First-principles data

| formula | space group | system | method | remark | result | measured |
|---|---|---|---|---|---|---|
| Pb2RuNbO6 | P4/mmm | at 1.5 GPa | DFT-PBE | - | net moment 0.0 μB/atom | - |
| BaCO3 | C2/m | - | MACE-MPA-0 (machine-learned potential) | - | energy of formation -2.4 eV/atom | BaCO3 (Pnma): formation enthalpy -1217 kJ/mol (298 K) |
| TaWTe4 | - | two-dimensional (2D) nanosheet, biaxial strain ε∥ = -1.5% | DFT-PBE | - | work function 4.8 eV | - |
| InGa5Te5Se | - | two-dimensional (2D) nanosheet, biaxial strain ε∥ = +0.75% | HSE06@PBE | - | calculated smallest direct gap 1.877 eV | - |
| Al2AsSb | R3m | - | DFT-PBEsol | - | mean electron mass 0.08 m_e | - |
| Ta2N | I41/amd | - | TPSS | doubtful: it includes the strain energy of another functional's geometry | energy of formation -0.9 eV/atom | Ta2N (phase not stated): formation enthalpy -65.2 kcal/mol (298 K) |
| Sc2Co2N3Cl3 | P-6m2 | - | DFT-PBE | not the ground state | net moment 0.4 μB/atom | - |
| CdPb3Te4 | Pm-3m | +0.8% biaxial strain in the (001) plane | PET-OMAD-S (machine-learned potential) | - | volume 32 Å³/atom | - |
| BaSc2TiO6 | Imm2 | - | DFT-PBEsol | - | volume 13 Å³/atom | - |
| Co4NiSi10 | Immm | under +3.6% shear between [100] and [001] | DFT-PBE | - | calculated band gap 0.0 eV | - |
| ScFeGe | P-62m | ferromagnetic | DFT (LDA) | - | net moment 0.5 μB/atom | - |
| scheelite-type NaO4I | I41/a | (001) biaxial strain, ε = +3% | DFT-PBE | - | lowest optical phonon at the zone centre (negative if imaginary) 89.06 cm⁻¹; mean electronic relative permittivity 3.026; long-wavelength refractive index (mean over directions) 1.740 | unstrained NaO4I (H0_4, tetragonal, I41/a): refractive index 1.743 (at 589 nm, along c) |
| GeC5Si2 | Cm | - | HSE06@PBE | - | calculated band gap 2.0 eV | - |
| LiNa2CuSe2 | P-6m2 | - | r2SCAN+D3(BJ)-ATM | - | calculated band gap 0.8 eV | - |
| LaTiAl4 | P6/mmm | +4.5% uniaxial strain along [11-20], other dimensions held | DFT-PBEsol | without LO-TO splitting | top optical phonon 351 cm-1 | - |
| Be3La2P4 | P-6m2 | - | DFT-PBE | doubtful | shear modulus (Hill average) 30.17 GPa; Young's modulus (Hill average) 78.62 GPa; elastic constant C11 118.1 GPa; elastic constant C12 58.79 GPa; elastic constant C13 30.31 GPa; elastic constant C33 125.2 GPa | - |
| SiGa | Fm-3m | - | DFT-PBE | - | energy of formation 0.3 eV/atom | - |
| CsInO2 | P63/mmc | at 8 GPa | WC | - | mean electron mass 0.30 m_e | - |
| Si2GeSn | Pmm2 | (001) biaxial strain, ε = +2% | DFT-PBE | - | volume 25 Å³/atom | - |
| La2Ni4GeP3 | P4mm | - | DFT-PBE | - | energy of formation -0.9 eV/atom | - |
| Ga3P2Sb | P3m1 | lattice fixed to that of In3P2Sb | MACE-MPA-0 (machine-learned potential) | - | bulk modulus 14 GPa | - |
| NbTa2ReSe8 | P3m1 | - | rev-vdW-DF2 | - | density 8.146 g/cm³; mean distance to the nearest neighbour 2.585 Å; lattice constant a 3.433 Å; lattice constant c 25.43 Å; mean distance from the Se site to its 3 nearest neighbours 2.586 Å | - |
| VO2(B) | - | (100) biaxial strain, ε = -1% | MACE-MPA-0 (machine-learned potential) | - | volume 12 Å³/atom | unstrained VO2 (C2/m): volume 11.42 Å³/atom (diffraction) |
| InSbS3 | R3m | - | PBE+D3(BJ) | - | density 4.835 g/cm³; mean distance to the nearest neighbour 2.635 Å; lattice constant a 3.856 Å; lattice constant c 26.62 Å; mean distance from the S site to its first shell of neighbours 2.715 Å | - |
| Cd3Al2O6 | R3m | - | MACE-MPA-0 (machine-learned potential) | - | bulk modulus 126 GPa | - |
| YPtGa | P-62m | - | DFT (LDA) | - | energy of formation -1.1 eV/atom | - |
| LaCeO3 | P3m1 | (0001) biaxial strain, ε = +1.6% | DFT-PBEsol | - | largest spin moment on one atom 0.845 μB; energy relative to the unstrained cell 5.105 meV/atom; mean in-plane stress, positive in tension 3.424 GPa | - |
| Hf2ZrMoN4 | P4mm | at 4 GPa | DFT-PBEsol | - | calculated band gap 0.0 eV | - |
| KLaMn2O6 | P4/mmm | no spin | DFT-PBE | - | calculated band gap 0.0 eV | - |
| GeTa2C2Sn | P3m1 | -0.5% biaxial strain in the (0001) plane | DFT (LDA) | - | lattice constant a 3.341 Å; lattice constant c 10.10 Å; density 9.820 g/cm³; mean distance to the nearest neighbour 2.151 Å; shortest distance from C to its first shell of neighbours 2.014 Å; longest distance from C to its first shell of neighbours 2.112 Å | - |
| ThNi2Ge2 | I4/mmm | -0.75% biaxial strain in the (001) plane | DFT-r2SCAN | - | density of states within about 0.2 eV of the Fermi level 0.562 states/eV per atom; energy relative to the unstrained cell 1.340 meV/atom; mean in-plane stress, positive in tension -1.744 GPa | - |
| Ir2Pd | I4/mmm | (001) biaxial strain, ε = +1.6% | DFT-PBEsol | - | calculated band gap 0.0 eV | - |